MACE-MPA-0 (machine-learned potential) run on orthorhombic Ba2PtPdSn4 intermetallic in No. 38 finished: bulk modulus B_0 = 42 GPa
DFT (r2SCAN) run on monoclinic Y2Co2CIn2 in No. 12 finished: average volume per atom = 18.7 Å³/atom
mBEEF run on monoclinic lithium cobalt tin sulfide Li4CoSn2S7 in No. 5 finished: theoretical electronic band gap = 1.67 eV
hybrid DFT (HSE06) run on orthorhombic magnesium mercury zinc sulfide MgHg2Zn2S5 in No. 20 finished: E_f = -0.76 eV per atom
OFR2 run on cubic Pd2CuSn intermetallic in No. 225, under 4 GPa pressure finished: average volume per atom = 14.8 Å³/atom
PBEsol+D3(BJ) run on In6Te2Se3S in P3m1 (remark: doubtful: it includes the strain energy of another functional's geometry) finished: E_f = -0.34 eV per atom
DFT (PBEsol) run on orthorhombic gadolinium cobalt lead silicide GdCoPbSi2 in No. 39, under 2.5 GPa pressure finished: lattice parameter along the a axis = 6.219 Å, b = 6.048 Å, lattice parameter c = 9.618 Å, crystallographic density D_x = 8.804 g/cm³, average nearest-neighbour interatomic distance = 2.391 Å, smallest first-neighbour distance of gadolinium = 2.877 Å
PET-MAD-S 1.6 (machine-learned potential) run on tetragonal BaPbAg2Te2F2 in No. 99 (remark: without LO-TO splitting) finished: highest-frequency Γ mode without LO–TO splitting = 246 cm⁻¹
DFT (r2SCAN) run on rhombohedral Sn6GeSi3 in No. 160 finished: E_f = 0.16 eV per atom
DFT (r2SCAN) run on rhombohedral FeNi2Au intermetallic in No. 166, (0001) biaxial strain, ε = +0.75% finished: theoretical electronic band gap = 0.00 eV
MVS run on monoclinic gallium vanadium oxide GaVO4 in No. 12 finished: theoretical minimum direct band gap = 2.643 eV
DFT (r2SCAN) run on tetragonal V3PdCu intermetallic in No. 107, (001) biaxial strain, ε = +3% finished: lattice parameter along the a axis = 3.113 Å, lattice parameter c = 14.02 Å, crystallographic density D_x = 7.892 g/cm³, average nearest-neighbour interatomic distance = 2.597 Å, smallest first-neighbour distance of vanadium = 2.577 Å, ε_⊥ (normal to the (001) plane) = -3.162 %
PET-MAD-S 1.6 (machine-learned potential) run on orthorhombic MgRh4Al3 intermetallic in No. 65 finished: average volume per atom = 13.5 Å³/atom
HSE06@PBE run on orthorhombic tantalum oxide Ta2O5 in No. 55, +2% uniaxial deformation along [100] finished: theoretical minimum direct band gap = 4.837 eV [experiment: unstrained Ta2O5 (Amm2): band gap = 4.0 eV (powder, diffuse reflectance)]
DFT (LDA) run on ScNi5 in P6/mmm (remark: doubtful: the smearing may have much effect on the result) finished: magnetic moment per atom = 0.00 μB per atom
MACE-MPA-0 (machine-learned potential) run on trigonal tantalum chromium tungsten carbide Ta3CrW2C3 in No. 156 finished: shear modulus (VRH average) = 117.8 GPa, Hill-averaged Young's modulus = 310.7 GPa, C11 = 470.5 GPa, C12 = 190.9 GPa, C13 = 188.1 GPa, C33 = 496.7 GPa
PET-MAD-S 1.6 (machine-learned potential) run on rhombohedral titanium oxide Ti3O in No. 155 finished: average volume per atom = 13.6 Å³/atom [experiment: Ti3O (P-31c): volume = 13.72 Å³/atom (diffraction)]
DFT (PBEsol) run on tetragonal Ca3Fe2O5Br2 in No. 139 (remark: doubtful) finished: average volume per atom = 15.0 Å³/atom
SOGGA run on stannite Cu2CdGeSe4 in I-42m, +2.4% uniaxial strain along [110], other dimensions held finished: E_strained − E_unstrained = 4.120 meV per atom, σ_uniaxial (tensile > 0) = 2.532 GPa
hybrid DFT (HSE06) run on hexagonal Sb3Se4 in No. 176 finished: average volume per atom = 28.0 Å³/atom
rev-vdW-DF2 run on orthorhombic Al2GaPAs2 in No. 44, +2.25% [100]/[001] shear strain finished: harmonic mean of the directional hole effective masses = 0.221 m₀, E_strained − E_unstrained = 1.931 meV per atom, stress in shear = 1.224 GPa
hybrid DFT (HSE06) run on Li2SrCrO4 in I-42m finished: lattice parameter along the a axis = 5.265 Å, lattice parameter c = 6.773 Å, crystallographic density D_x = 3.847 g/cm³, average nearest-neighbour interatomic distance = 1.922 Å
LDA+U+SOC run on zircon-type GdVO4 finished: largest atomic spin magnetic moment = 6.811 μ_B, maximum on-site orbital magnetic moment (absolute value) = 0.013 μ_B
PET-MAD-S 1.6 (machine-learned potential) run on hexagonal potassium tin arsenide KSnAs in No. 186, (10-10) biaxial strain, ε = -1% finished: E_strained − E_unstrained = 1.053 meV per atom, ⟨σ_∥⟩ (tension positive) = -0.547 GPa
hybrid DFT (HSE06) run on monoclinic RuCu11 intermetallic in No. 12 finished: mean density of states in a window of roughly ±0.4 eV centred on E_F = 0.292 states/eV per atom
PET-OMat-S+D3(BJ) (machine-learned potential) run on tetragonal silver zinc niobium oxide AgZnNbO4 in No. 82, (001) biaxial strain, ε = -0.75% finished: E_strained − E_unstrained = 0.157 meV per atom, ⟨σ_∥⟩ (tension positive) = -0.193 GPa
EAM (force field) run on ZrAu3 in Pmmn, -3% biaxial strain in the (010) plane (remark: doubtful: it relaxed to a cell whose proportions differ from the given one's by over 8%) finished: average volume per atom = 19.1 Å³/atom
DFT (PBEsol) run on Ga2Al4P3Sb3 in P-4m2, P-4m2 order with 22% unlike pairs finished: E_f = -0.24 eV per atom
hybrid DFT (HSE06) run on trigonal In3AlGa2P3Sb3 in No. 157, ordered, space group P31m, 33% unlike pairs finished: crystallographic density D_x = 4.911 g/cm³, average nearest-neighbour interatomic distance = 2.494 Å, lattice parameter along the a axis = 7.360 Å, lattice parameter c = 13.97 Å
MACE-MPA-0 (machine-learned potential) run on tetragonal GaBN2 in No. 115 (remark: without LO-TO splitting) finished: highest-frequency Γ mode without LO–TO splitting = 873 cm⁻¹
DFT (r2SCAN) run on tetragonal ScMn2In4 intermetallic in No. 139 finished: E_f = -0.14 eV per atom
r2SCAN+rVV10 run on orthorhombic SnClI in No. 62, +1% uniaxial deformation along [010] finished: maximum first-shell Sn–neighbour separation r_max = 3.082 Å, mean lateral strain ε_lat = -0.387 %